Calculated properties

1. titanium niobium vanadium oxide Ti2NbVO8 (C2/m), under an applied pressure of 6 GPa: DFT (LDA) electronic density of states near the Fermi level (within about 0.4 eV) 0.402 states/eV per atom, spin polarization P close to the Fermi level 62.79 %, largest on-site spin moment 1.158 μ_B
2. calcium tin germanide CaSnGe2 (P4/mmm): DFT-PBEsol calculated energy gap 0.0 eV
3. Sr2CuWO6 (Fm-3m): RPBE average volume per atom 13 A^3/atom [observed: Sr2CuWO6 (I4/m): volume 12.32 Å³/atom (diffraction)]
4. MgCdTe2 (P3m1), at 4 GPa: GLLB-SC electron effective mass m* 0.15 mₑ
5. Ru2GeSi (P21), under an applied pressure of 3 GPa: PBE0@PBE (remark: doubtful: the step to a band edge, which was taken from another method's bands, may not hold here) calculated minimum direct band gap 0.898 eV [observed: RuSi0.5Ge0.5 (alloy, P213) at ambient pressure: band gap 0.2 eV (electrical transport)]
6. Al6Mg4O12S (I-43m): DFT-r2SCAN electron effective mass m* 0.40 mₑ
7. GeSi7 (Pm), +2.4% uniaxial strain along [001], other dimensions held: DFT-PBEsol E_strain 6.368 meV atom⁻¹, longitudinal stress in uniaxial tension (+) or compression (−) 4.125 GPa
8. Li4SiGeO6 (Cm), uniaxial [001] strain of +1.2%: rigid-ion Morse (force field) average volume per atom 11 A^3/atom
9. CuAu2ClBr2 (P3m1): PET-OMat-S (machine-learned potential) (remark: without LO-TO splitting) top zone-centre optical mode 162 cm^-1
10. Ga3In5Se5S3 (Pm), (001)-plane biaxial strain: +3%, cell clamped out of plane: PBE+D3(BJ) calculated minimum direct band gap 0.196 eV
11. kotoite-type Mg3B2O6, (010) biaxial strain, ε = +0.75%: DFT-PBEsol maximum first-shell Mg–neighbour separation r_max 2.176 Å, lattice strain perpendicular to the (010) planes -0.433 %
12. indium gallium aluminum antimonide InGaAlSb3 (Imm2), (100) biaxial strain, ε = -2%: DFT-PBEsol (remark: without LO-TO splitting) top zone-centre optical mode 321 cm^-1
13. palladium nickel germanide PdNiGe (P4/nmm), (001) biaxial strain, ε = -1.5%: DFT-PBE electronic density of states near the Fermi level (within about 0.2 eV) 0.185 states/eV per atom, E_strain 4.774 meV atom⁻¹, average of the two in-plane principal stresses (tension taken as positive) -3.790 GPa
14. WMo intermetallic (Cmmm): DFT-PBE unit-cell edge length a 3.170 Å, unit-cell parameter b 4.492 Å, c-axis length 4.492 Å, density 14.52 g/cm3, average nearest-neighbor distance 2.749 Å, min. W–1NN distance 2.749 Å
15. HfOTe (P3m1): LDA (VWN) electronic density of states near the Fermi level (within about 0.2 eV) 0.296 states/eV per atom, avg. Fermi velocity v_F 3.188 10⁵ m/s
16. MgSiAs2 (Pna21): DFT-r2SCAN electron effective mass m* 0.40 mₑ
17. Sr4Te3Se (Pm-3m): SevenNet-0 (machine-learned potential) G_Hill 18.81 GPa, VRH Young's modulus 47.65 GPa, elastic tensor component C11 70.03 GPa, elastic tensor component C12 16.03 GPa, elastic tensor component C44 14.71 GPa, ν_VRH 0.267
18. SnGeSi2O8 (Cmm2): rigid-ion Morse (force field) average volume per atom 9 A^3/atom
19. NaSbTe2 (R-3m), uniaxial [0001] strain of +1.2%: PBE+D3(BJ) harmonic average of the effective mass of holes over crystal directions 0.496 mₑ, E_strain 0.558 meV atom⁻¹, longitudinal stress in uniaxial tension (+) or compression (−) 0.389 GPa
20. PdNiAuZn (F-43m): DFT-PBEsol average volume per atom 14 A^3/atom
21. In4GaP3Sb2 (R3m), +1.5% biaxial strain in the (0001) plane: DFT-PBEsol unit-cell edge length a 4.335 Å, c-axis length 52.42 Å, density 5.054 g/cm3, average nearest-neighbor distance 2.586 Å, min. Sb–1NN distance 2.645 Å, maximum first-shell Sb–neighbour separation r_max 2.814 Å
22. aluminum antimonide AlSb: DFT-PBE (remark: doubtful: it includes the strain energy of another functional's geometry) ΔE (vs. I-4m2 phase) -254.0 meV atom⁻¹
23. cubic BAs (F-43m): DFT (LDA) electron effective mass m* 0.29 mₑ
24. SnC (F-43m), on the lattice of TiC: PET-OMat-S (machine-learned potential) G_Hill 93.64 GPa, VRH Young's modulus 254.1 GPa, elastic tensor component C11 368.1 GPa, elastic tensor component C12 259.9 GPa, elastic tensor component C44 135.3 GPa, ν_VRH 0.357
25. TiMoSe4 (P-6m2), +2% uniaxial strain along [0001], other dimensions held: PBE+D3(BJ) E_strain 0.907 meV atom⁻¹, longitudinal stress in uniaxial tension (+) or compression (−) 0.983 GPa
26. GdGa2AlO6 (R3), +1.5% uniaxial strain along [0001]: r2SCAN+D3(BJ) largest on-site spin moment 6.753 μ_B
27. Cd2SSe (P-4m2): RPBE calculated minimum direct band gap 0.912 eV
28. Co2Ti2GeSi (P-6): PET-OMat-S (machine-learned potential) G_Hill 84.25 GPa, VRH Young's modulus 217.0 GPa, elastic tensor component C11 269.4 GPa, elastic tensor component C12 106.2 GPa, elastic tensor component C13 133.8 GPa, elastic tensor component C33 249.7 GPa
29. GaIn3Te2Se2 (C2), (010) biaxial strain, ε = +2.25%: DFT-PBEsol maximum first-shell Ga–neighbour separation r_max 2.661 Å, lattice strain perpendicular to the (010) planes -1.595 %
30. Be2Cd2SeTe3 (R3m): DFT-PBE (remark: doubtful) mean electronic dielectric constant ε_∞ 7.946, polarization-averaged long-wavelength refractive index 2.819
31. GeScGaSe4 (I-4m2): DFT-PBEsol calculated energy gap 0.0 eV
32. mercury oxide HgO (R3m): DFT-PBE density 9.613 g/cm3, average nearest-neighbor distance 2.298 Å, unit-cell edge length a 3.754 Å, c-axis length 9.196 Å, shortest Hg–X distance (X any atom) 2.298 Å [observed: HgO (montroydite, orthorhombic, Pnma): density 11.14 g/cm³]